First-principles data

When MoSi2-type Ti2Pd (I4/mmm) is calculated with PET-OMAD-S (machine-learned potential), the energy of formation is -0.5 eV per atom.
When Mg2SiO4 (Fd-3m, #227) ((110) plane strained biaxially by +1%) is calculated with PBEsol, the energy relative to the unstrained cell is 2.232 meV/atom and the mean in-plane stress, positive in tension is 3.749 GPa.
When Sr3CaN2F2 (R-3m, #166) is calculated with DSH, the calculated band gap is 3.4 eV.
When BaAuO2 (P6_3/mmc, #194) (+3.38% [0001]/[11-20] shear strain) is calculated with HSE06 (remark: doubtful: the cell isn't fully relaxed), the density of states within about 0.2 eV of the Fermi level is 0.900 states/eV per atom, the energy relative to the unstrained cell is -12.06 meV/atom and the shear stress is 0.241 GPa.
We ran HSE06 on Sc2HfGaC (P4/mmm) and found that its lowest optical phonon at the zone centre (negative if imaginary) is 121.5 cm⁻¹.
We ran r2SCAN on Zr2VFe3 (R-3m, #166) (at 4 gigapascals) (remark: doubtful) and found that its lattice constant a is 5.045 Å, its lattice constant c is 12.16 Å, its density is 7.452 g/cm³, its mean distance to the nearest neighbour is 2.639 Å, its shortest distance from Fe to its first shell of neighbours is 2.495 Å and its longest distance from Fe to its first shell of neighbours is 2.943 Å.
We ran Stillinger-Weber (force field) on CdHg2S3 (Cc) and found that its shear modulus (Hill average) is 29.35 GPa, its Young's modulus (Hill average) is 76.67 GPa, its Poisson's ratio (Hill average) is 0.306, its longitudinal speed of sound in a polycrystal is 3.947 km/s, its transverse speed of sound in a polycrystal is 2.086 km/s and its elastic Debye temperature is 237.4 K.
We ran PBEsol on MgCu2VTe4 (I-42m, #121) and found that its lowest optical phonon at the zone centre (negative if imaginary) is 43.02 cm⁻¹.
When BeZn3O4 (I-42m) (at 5 GPa) is calculated with HSE06, the change in volume is -2.866 %.
When GaAs (P6_3/mmc, #194) is calculated with PET-OMAD-S (machine-learned potential), the shear modulus (Hill average) is 11.48 GPa, the Young's modulus (Hill average) is 32.79 GPa, the energy relative to the zinc blende structure is 287.6 meV/atom, the Poisson's ratio (Hill average) is 0.428, the longitudinal speed of sound in a polycrystal is 3.797 km/s and the transverse speed of sound in a polycrystal is 1.347 km/s. In the lab, GaAs (F-43m) shows a shear modulus of 46.6 GPa, a Young's modulus of 117 GPa, a Poisson's ratio of 0.24, a longitudinal speed of sound of 5.24 km/s and a transverse speed of sound of 3.35 km/s (single crystal, 300 K, piezoelectrically active shear mode).
When V2ZrS5Te (P3m1) is calculated with SOGGA, the density of states within about 0.2 eV of the Fermi level is 0.545 states/eV per atom, the spin polarisation near the Fermi level is -40.72 % and the largest spin moment on one atom is 0.717 μB.
We ran PBE0 on Al2Se2Te (I4_1md, #109) (ε_[100] = -1.5%, uniaxial) and found that its calculated smallest direct gap is 4.079 eV.
We ran LDA on LiBiS2 (R-3m, #166) ((0001) plane strained biaxially by +0.75%) and found that its calculated band gap is 1.1 eV.
When TiNbSe4 (P2/m, #10) ((001) plane strained biaxially by +2%) is calculated with GFN1-xTB (tight binding) (remark: doubtful: it relaxed to a cell whose proportions differ from the given one's by over 8%), the density of states within about 0.2 eV of the Fermi level is 1.462 states/eV per atom, the energy relative to the unstrained cell is 3.734 meV/atom and the mean in-plane stress, positive in tension is 1.392 GPa.
We ran r2SCAN on AuPO4 (I-4, #82) (remark: doubtful: two programs disagree under PBEsol) and found that its lattice constant c is 4.265 Å.
We ran HISS+SOC on Cs2AgRhCl6 (Fm-3m) and found that its calculated smallest direct gap is 3.155 eV.
When Ba2Sr2SbBr5 (Immm, #71) is calculated with PBEsol, the longitudinal speed of sound in a polycrystal is 3.034 km/s, the transverse speed of sound in a polycrystal is 1.659 km/s and the elastic Debye temperature is 164.9 K.
We ran r2SCAN on Nb3W2Mo4 (P-3m1, #164) (remark: doubtful) and found that its density of states within about 0.2 eV of the Fermi level is 0.521 states/eV per atom.
We ran PBEsol on In2GaAlAs4 (P-4m2, #115) and found that its lowest optical phonon at the zone centre (negative if imaginary) is 48.77 cm⁻¹, its mean lattice thermal conductivity at 300 K is 15.93 W/(m K), its lattice thermal conductivity across the c axis at 300 K is 17.41 W/(m K), its lattice thermal conductivity along the c axis at 300 K is 12.98 W/(m K) and its mean lattice thermal conductivity at 300 K with a single isotope of each element is 15.98 W/(m K).
When Pb3S2Br2 (C2/m, #12) is calculated with PET-OMAD-S (machine-learned potential), the bulk modulus is 16 GPa.
We ran SevenNet-0 (machine-learned potential) on CaScCu2Pb2 (P-3m1, #164) ((0001) plane strained biaxially by +1%) and found that its energy relative to the unstrained cell is 1.698 meV/atom and its mean in-plane stress, positive in tension is 1.159 GPa.
We ran rVV10 on HfZrTiS6 (Cm, #8) (ε_[010] = -1.2%, uniaxial) and found that its lowest optical phonon at the zone centre (negative if imaginary) is -80.63 cm⁻¹.
We ran r²SCAN+D3(BJ)-ATM on ordered Ga2Te1.5Se1.5 (P1, #1) (remark: doubtful) and found that its mean electron mass is 0.24 electron masses.
We ran WC+SOC on Lu2PdAg (P4/mmm, #123) (in the Y2PdAg lattice) (remark: doubtful) and found that its mean Fermi velocity is 5.357 10⁵ m/s.
We ran r2SCAN on CaRu2Sb2 (I4/mmm, #139) (in the LaRu2Sb2 lattice) and found that its resistivity at 300 K is 24 μΩ cm.
We ran HSE06 on NaAgMgSnS4 (I-4, #82) (remark: doubtful: it includes the strain energy of another functional's geometry) and found that its energy of formation is -0.9 eV per atom.
We ran PBEsol on YAlO3 (Pnma, #62) (at 3 gigapascals) and found that its lowest optical phonon at the zone centre (negative if imaginary) is 131.3 cm⁻¹, its mean electronic relative permittivity is 4.157 and its long-wavelength refractive index (mean over directions) is 2.039. In experiments on YAlO3 (Pnma) at ambient pressure, the refractive index is 1.95 (298 K, Ce-activated). In experiments on YAlO3 (orthorhombic distorted perovskite (Pbnm), Pnma) at ambient pressure, the electronic permittivity is 3.625 (single crystal, along b, 300 K, spectroscopic ellipsometry).
We ran rVV10 on HSbS2 (C2/m, #12) and found that its mean distance from Sb to its nearest neighbour is 2.457 Å.
We ran r2SCAN on ordered Sc0.75Ga0.25N (Pmmm, #47) ((010) plane strained biaxially by +2.4%) and found that its lattice constant a is 3.221 Å, its lattice constant b is 4.415 Å, its lattice constant c is 6.395 Å, its density is 4.758 g/cm³, its mean distance to the nearest neighbour is 2.208 Å and its shortest distance from Sc to its first shell of neighbours is 2.208 Å.
We ran PBEsol on BeZnCd2S4 (P-42m) and found that its energy of formation is -0.8 eV per atom.
When SrCaZrPbO6 (R3, #146) (+1.6% [1-100] uniaxial strain, lateral dimensions fixed) is calculated with r2SCAN (remark: without LO-TO splitting), the top optical phonon is 694 cm⁻¹.
When Mn3Ga (Fm-3m, #225) is calculated with r²SCAN+rVV10 (remark: not the ground state), the net moment is 2.7 μB per atom. As measured, Mn3Ga (cubic D0_3, Fm-3m) has a saturation moment per atom of 0.133 μB (film, 300 K, on V-buffered MgO, possible atomic disorder).